DFT results

r²SCAN predicts that orthorhombic PtSi [Pnma] (-2% uniaxial strain along [001]) has a cell parameter a of 5.645 Å, a unit-cell edge length b of 3.646 Å, a lattice constant c of 5.824 Å, a density of 12.37 g cm⁻³, an avg. NN distance r_NN of 2.413 Å and a minimum first-shell coordination distance d_min of Si of 2.413 Å. As measured, PtSi (Pnma) has a = 5.577, b = 3.587, c = 5.916 Å (diffraction, on the paper's own axes). As measured, unstrained PtSi (Pnma) has a density of 12.4 g/cm³ (300 K).

r²SCAN predicts that Rb2NbSeBr3Cl2 [Fmm2] has a cell parameter a of 10.18 Å, a unit-cell edge length b of 10.47 Å, a lattice constant c of 10.75 Å, a density of 3.786 g cm⁻³ and an avg. NN distance r_NN of 2.750 Å.

rVV10 gives AsSeCl [C2/m, No. 12] (at p = 1 GPa) a cell parameter a of 12.29 Å, a unit-cell edge length b of 3.763 Å, a lattice constant c of 6.511 Å, a density of 4.273 g cm⁻³, an avg. NN distance r_NN of 2.656 Å and a minimum first-shell coordination distance d_min of Se of 2.587 Å.

r²SCAN predicts that PbTe2 [I4/mcm, No. 140] has a cell parameter a of 7.051 Å, a lattice constant c of 8.160 Å, a density of 7.570 g cm⁻³, an avg. NN distance r_NN of 2.988 Å and a mean Pb–neighbor distance (8 nearest neighbors) of 3.405 Å.

GGA-PBEsol gives Ba2BiSb2 [Immm, No. 71] a cell parameter a of 4.748 Å, a unit-cell edge length b of 7.508 Å, a lattice constant c of 9.953 Å, a density of 6.806 g cm⁻³ and an avg. NN distance r_NN of 3.300 Å. Experiment gives it a = 4.803, b = 7.688, c = 9.9 Å (293 K, diffraction, on the paper's own axes).

r²SCAN predicts that Ba3AlO5 [I4/mcm, No. 140] has a cell parameter a of 7.219 Å, a lattice constant c of 11.68 Å, a density of 5.664 g cm⁻³, an avg. NN distance r_NN of 2.188 Å and a mean Al–neighbor distance (4 nearest neighbors) of 1.763 Å.

r²SCAN predicts that MoZn3 [Pm-3m, No. 221] has a cell parameter a of 3.825 Å, a density of 8.665 g cm⁻³ and an avg. NN distance r_NN of 2.705 Å.

r²SCAN predicts that Ge2SSe3 [C2, No. 5] has a cell parameter a of 10.97 Å, a unit-cell edge length b of 5.948 Å, a lattice constant c of 5.848 Å, a density of 4.208 g cm⁻³, an avg. NN distance r_NN of 2.303 Å and a β (conventional cell) of 121.1 °.

r2SCAN+D3(BJ) predicts that AgAuCl4 [C2/c] (+2% biaxial strain in the (001) plane) has a cell parameter a of 12.67 Å, a unit-cell edge length b of 4.149 Å, a lattice constant c of 12.90 Å, a density of 5.023 g cm⁻³, an avg. NN distance r_NN of 2.372 Å and a minimum first-shell coordination distance d_min of Au of 2.306 Å. In the lab, AgAuCl4 (C2/c) shows b = 4.101 Å (on the paper's own axes).

r²SCAN predicts that PbCd2SeTe2 [Cm] has a cell parameter a of 15.44 Å, a unit-cell edge length b of 4.539 Å, a lattice constant c of 6.642 Å, a density of 5.830 g cm⁻³, an avg. NN distance r_NN of 2.783 Å and a β (conventional cell) of 110.3 °.

r²SCAN predicts that InAl4As4Sb [Imm2, No. 44] has a cell parameter a of 4.145 Å, a unit-cell edge length b of 4.145 Å, a lattice constant c of 29.31 Å, a density of 4.249 g cm⁻³ and an avg. NN distance r_NN of 2.510 Å.

r²SCAN gives GaAl3AsSb3 [R3m, No. 160] a cell parameter a of 4.275 Å, a lattice constant c of 41.89 Å, a density of 4.441 g cm⁻³, an avg. NN distance r_NN of 2.587 Å, a minimum first-shell coordination distance d_min of Ga of 2.632 Å and a longest Ga bond length in the first coordination shell of 2.647 Å.

r²SCAN predicts that PtCoO2 delafossite has a cell parameter a of 2.823 Å, a lattice constant c of 17.79 Å, a density of 11.61 g cm⁻³ and an avg. NN distance r_NN of 1.921 Å. In the lab, it shows a = 2.82, c = 17.8 Å (delafossite).

r²SCAN predicts that CsHF [C2/m, No. 12] (at p = 1.5 GPa) has a cell parameter a of 5.749 Å, a unit-cell edge length b of 5.749 Å, a lattice constant c of 8.007 Å, a density of 4.093 g cm⁻³, an avg. NN distance r_NN of 1.914 Å and a relative volume variation of -12.20 %.

r²SCAN gives Zn2PBr [I-42d, No. 122] a cell parameter a of 5.708 Å, a lattice constant c of 11.51 Å, a density of 4.281 g cm⁻³, an avg. NN distance r_NN of 2.387 Å, a minimum first-shell coordination distance d_min of P of 2.274 Å and a longest P bond length in the first coordination shell of 2.274 Å.

r²SCAN predicts that CsO2Cl [Cmcm, No. 63] has a cell parameter a of 6.570 Å, a unit-cell edge length b of 6.641 Å, a lattice constant c of 8.476 Å, a density of 3.599 g cm⁻³ and an avg. NN distance r_NN of 1.961 Å.